Calculated properties

Formula  Symmetry  Case  observed  Theory  Volume [A^3/atom]
KZnAs  P-6m2  -  KZnAs (P63/mmc): volume = 26.43 Å³/atom (diffraction)  r²SCAN  26.4
ThIr3Si2  Imma  -  -  r²SCAN  16.5
Ba$_2$MoO$_5$  Pnma  -  -  r²SCAN  15.3
RbLu$_2$F$_7$  P6$_3$/m  -  -  r²SCAN  16.5
V$_3$Pt  Pm-3m  spin polarisation off  V3Pt (Pm-3m): volume = 15.04 Å³/atom (diffraction)  r²SCAN  13.8
CaCdSb$_2$  P2$_1$/m  -  -  r²SCAN+rVV10  27.2
Rb$_2$PbCrBr$_6$  P-1  -  -  r²SCAN+rVV10  32.2
KRuO$_3$  P6$_3$/mmc  -  -  r²SCANh  15.2
Ba$_3$CrTe$_5$  P6$_3$/mcm  -  -  r²SCAN  34.3
LiHfPtTl  F-43m  -  -  r²SCAN+rVV10  17.1
TeO$_2$  P6$_2$  -  TeO2 (P41212): volume = 14.70 Å³/atom (diffraction)  r²SCAN  18.1
Ti3Rh2Cd3  P-62m  -  -  r²SCAN  17.2